Q: What does HSE06@PBE give for the CuPt-ordered GaAlAs2(11-20) surface [R3m, #160] (thickness t = 4.0 Å)?
A: The theoretical direct band gap is 2.555 eV.

Task: estimate the LDA result for N substituting for O in Al2O3 [R-3] (1 in 24).
Answer: total spin magnetic moment of the cell 1 Bohr magnetons and largest local spin magnetic moment μ_spin 0.265 Bohr magnetons

Task: estimate the PW91 result for the Ga2NAs(11-20) surface [P3m1, #156] (thickness t = 5.4 Å).
Answer: ionization potential (IP) 5.0 eV

Q: What does MACE-MPA-0 (machine-learned potential) give for HfSi2N4 [I-42d, #122]?
A: The E_form is -1.2 eV/atom.

Q: What does r2SCAN give for substitutional W on the Hf site in HfTi2N3 [P-3m1, #164] (1 out of 4)?
A: The DOS within ~0.4 eV of EF is 0.394 states/eV per atom.

Task: estimate the PBE result for the TaNbAsP(11-20) surface [P3m1, #156] (thickness t = 5.1 Å).
Answer: vacuum work function 4.5 eV

Task: estimate the HSE06@PBE result for ZrSSe [C2/m].
Answer: theoretical direct band gap 1.571 eV

Q: What does WC give for the LiHg3(0001) surface [P63/mmc, #194] (thickness t = 9.4 Å)?
A: The DOS within ~0.2 eV of EF is 0.324 states/eV per atom.

Q: What does PET-OMat-S (machine-learned potential) give for a neutral Mg monovacancy in MgCl2 [P42/mnm, #136] (biaxially strained by -1% in the (001) plane, supercell of 24 atoms, magnesium-rich)?
A: The formation energy is 7.7 eV.

Q: What does PBEsol give for Nb2VB3 [I4/mmm, #139] (remark: doubtful: it includes the strain energy of another functional's geometry)?
A: The E_form is -0.5 eV/atom.

Task: estimate the PBE result for Sc4AlInN6 [Cm, #8].
Answer: theoretical E_gap 0.8 eV

Q: What does r2SCAN give for the neutral H interstitial in calcite-type GaBO3 [R-3c, #167] (40 atoms per supercell, pure elements as reference)?
A: The formation energy is 3.8 eV.

Measurements on bulk AlAs (F-43m) find a band gap of 2.17 eV (indirect, approximate).
Task: estimate the RPBE result for the WZ AlAs(11-20) surface (thickness t = 6.0 Å).
Answer: theoretical E_gap 1.0 eV

Q: What does PET-OMat-S (machine-learned potential) give for MgCdZn3S5 [R3m]?
A: The atomic volume is 22 Å3/atom.

Q: What does PBEsol give for the ThPd2Si2(100) surface [I4/mmm, #139] (thickness t = 6.3 Å)?
A: The surface energy σ is 1.9 J/m².

Task: estimate the HSE06 result for In3PAsSb [Imm2].
Answer: theoretical E_gap 0.4 eV

Q: What does r²SCAN+D4 give for B6P [R-3m, #166]?
A: The atomic volume is 9 Å3/atom.

In the lab, undoped BaZr0.5Sn0.5O3 (alloy, Pm-3m) shows a band gap of 4.2 eV (UV-vis diffuse reflectance at room temperature).
Task: estimate the PBE0@PBE result for substitutional N on the O site (next to 2 Zr) in Ba2ZrSnO6 [P4/mmm, #123] (1 out of 24) (remark: doubtful).
Answer: theoretical largest energy gap near the Fermi level 2.667 eV

Q: What does LDA give for the GaAl2N2As(100) surface [I-4m2, #119] (thickness t = 6.8 Å)?
A: The DOS within ~0.2 eV of EF is 0.127 states/eV per atom.

Q: What does LAK give for V2TaNbO8 [Imm2, #44] (remark: doubtful: it includes the strain energy of another functional's geometry)?
A: The mixing enthalpy with respect to I41md VNbO4 and I41md VTaO4 is 0.668 meV per atom.

Task: estimate the PBE0@PBE result for substitutional O on the N site (site 1 of 8) in GeSi5N8 [Pm, #6] (12.5% O doping) (remark: doubtful).
Answer: theoretical largest energy gap near the Fermi level 2.064 eV

Q: What does rev-vdW-DF2 give for the Mn2InB2(100) surface [Cmmm, #65] (thickness t = 8.6 Å) (remark: doubtful)?
A: The DOS within ~0.2 eV of EF is 1.009 states/eV per atom.

Task: estimate the SevenNet-l3i5 (machine-learned potential) result for substitutional N on the O site in alpha-LiGaO2 (1 out of 14).
Answer: substitution energy E_sub 5.1 eV

Task: estimate the PBEsol result for the Sn3Si2CGe4(100) surface [Imm2, #44] (thickness t = 8.0 Å).
Answer: mean nearest-neighbour (NN) spacing 2.282 Å, film thickness t from the outermost nuclear positions 7.374 Å and closest atom–atom distance 1.788 Å

Q: What does PBE give for the MgZn4SeTe4(100) surface [Imm2, #44] (thickness t = 8.7 Å)?
A: The surface energy σ is 0.2 J/m².

Task: estimate the PBE+D3(BJ) result for an ultrathin sheet of ScSbSe2Te [R3m, #160] (layer count 3).
Answer: cleaving energy 0.6 J/m²

Task: estimate the PBEsol result for the Hf3C2N(001) surface [I4/mmm, #139] (thickness t = 13.7 Å).
Answer: vacuum work function 3.3 eV

Q: What does PBEsol give for SnSi3 [P3m1, #156] (remark: doubtful: it includes the strain energy of another functional's geometry)?
A: The mixing energy relative to Si and Sn in the P63/mmc structure is 131.1 meV per atom.

Task: estimate the SevenNet-0+D3(BJ) (machine-learned potential) result for substitutional Br in Se [P3121, #152] (1 out of 27).
Answer: substitution energy E_sub -0.4 eV

Q: What does vdW-DF2 give for the AgCuIn4(100) surface [I422, #97] (thickness t = 10.3 Å)?
A: The DOS within ~0.2 eV of EF is 0.509 states/eV per atom.

Task: estimate the PBEsol result for the MnCoSb4(110) surface [P2/m, #10] (thickness t = 11.4 Å).
Answer: DOS within ~0.2 eV of EF 0.576 states/eV per atom, spin polarization near the Fermi level -19.75 % and largest local spin magnetic moment μ_spin 2.984 Bohr magnetons

Q: What does SevenNet-0 (machine-learned potential) give for TiIn3O6 [R3, #146]?
A: The bulk modulus B0 is 131 GPa.